{"formula": "YScN₂", "sg": "R3̄m", "xc": "r2SCAN", "enthalpy of formation [eV/atom]": -2.07}
{"formula": "Sc2Co3Ir3B4", "sg": "P6/mmm", "xc": "r2SCAN", "atomic volume [Å³ per atom]": 11.7}
{"formula": "BaHfAs2O8", "sg": "C2/m", "xc": "MACE-MPA-0 (machine-learned potential)", "remark": "without LO-TO splitting", "highest phonon wavenumber at q = 0 (without LO–TO splitting) [cm^-1]": 904}
{"formula": "face-centered cubic Kr", "experiment": "band gap 11.6 eV (exciton series limit in absorption and reflection)", "xc": "HSE06+D3", "theoretical band-gap energy [eV]": 8.65}
{"formula": "NiPd₅In₄", "sg": "C2/m", "xc": "PBEsol", "remark": "without LO-TO splitting", "highest phonon wavenumber at q = 0 (without LO–TO splitting) [cm^-1]": 228}
{"formula": "HfTa₂VO₈", "sg": "C222", "xc": "r2SCAN", "density of states within about 0.4 eV of the Fermi energy [states/eV per atom]": 0.311, "degree of spin polarisation around EF [%]": 84.38, "highest spin moment of any atom [Bohr magnetons]": 2.412}
{"formula": "HgZnSe2", "sg": "P1", "case": "Cm order with 58% unlike pairs", "xc": "Stillinger-Weber (force field)", "atomic volume [Å³ per atom]": 25.3}
{"formula": "FeGaAl", "sg": "P4₂/mmc", "xc": "PBEsol", "remark": "not the ground state", "bulk modulus B [GPa]": 123}
{"formula": "Ti₄O₅", "sg": "I4/m", "case": "(001) biaxial strain, ε = -1%", "xc": "r2SCAN", "atomic volume [Å³ per atom]": 9.9}
{"formula": "Ba₂HfSTe₂Se", "sg": "Immm", "case": "(010) biaxial strain, ε = -0.8%", "xc": "PBEsol", "atomic volume [Å³ per atom]": 31.1}
{"formula": "cubic Mg₂Ge", "case": "under uniaxial strain of +2% in the [001] direction, other dimensions fixed", "experiment": "unstrained Mg2Ge (Fm-3m): refractive index 3.9 (at 550 nm, approximate value)", "xc": "PBEsol", "E_onset (α = 10 μm⁻¹) [eV]": 1.613, "reflectivity at 589 nm [%]": 52.81, "index of refraction at 589 nm": 5.911, "absorption index k at 589 nm": 1.531, "index of refraction at 193 nm": 0.402, "absorption index k at 193 nm": 2.078}
{"formula": "C₂₂H₁₇N", "sg": "C2", "case": "external pressure of 3 GPa", "experiment": "C22H17N (C2) at ambient pressure: volume 9.67 Å³/atom (133 K, diffraction)", "xc": "rVV10", "remark": "doubtful: the cell isn't fully relaxed", "atomic volume [Å³ per atom]": 8.2}
{"formula": "LaAu₂Li₂", "sg": "I4/mmm", "case": "(001) biaxial strain, ε = -1.6%", "xc": "HISS+SOC", "theoretical band-gap energy [eV]": 0.00}
{"formula": "HfTi₂SnS₈", "sg": "P3m1", "xc": "rVV10", "theoretical lowest direct bandgap [eV]": 0.478}
{"formula": "SO₃", "sg": "P4̄2₁c", "case": "external pressure of 4 GPa", "xc": "HSE06+D3(BJ)", "theoretical lowest direct bandgap [eV]": 7.721}
{"formula": "ordered Ti₂Ru₃BiSb₀.₅As₀.₅", "sg": "Cm", "xc": "PBEsol", "remark": "doubtful: the gap is so narrow that the bands may be inverted", "harmonic mean of the directional hole effective masses [m_e]": 0.562}
{"formula": "β-cristobalite SiO₂", "sg": "I4̄2d", "case": "(100) biaxial strain, ε∥ = +2.4%, ε⊥ = 0", "xc": "GLLB-SC", "harmonic mean of the directional hole effective masses [m_e]": 2.730}
{"formula": "PtNb₂Se₆", "sg": "C2/m", "xc": "PET-OMat-S (machine-learned potential)", "remark": "doubtful: it includes the strain energy of another functional's geometry", "enthalpy of formation [eV/atom]": -0.62}
{"formula": "Co₇Pd", "sg": "P6̄m2", "xc": "MEAM (force field)", "atomic volume [Å³ per atom]": 11.8}
{"formula": "K₂UBr₆", "sg": "Fm3̄m", "xc": "r2SCAN", "remark": "doubtful", "theoretical band-gap energy [eV]": 0.00}
{"formula": "orthorhombic SnSe", "sg": "Pnma", "case": "strained +1.2% in shear between [100] and [010]", "experiment": "unstrained SnSe (orthorhombic layered Pmcn, Pnma): smallest direct gap 1.05 eV (300 K, polarised white-light reflection/transmission)", "xc": "DD-RSH-CAM", "theoretical lowest direct bandgap [eV]": 1.218, "median energy of optical transitions [eV]": 3.217}
{"formula": "Pd₃Ag₆Sn₂Bi", "sg": "P3m1", "xc": "PET-OMat-S (machine-learned potential)", "atomic volume [Å³ per atom]": 19.1}
{"formula": "Ta₃Au₅", "sg": "P4/mmm", "xc": "r2SCAN", "density of states within about 0.2 eV of the Fermi energy [states/eV per atom]": 0.632}
{"formula": "Sr₃Ge₂O₇", "sg": "I4/mmm", "xc": "HSE06", "theoretical band-gap energy [eV]": 3.32}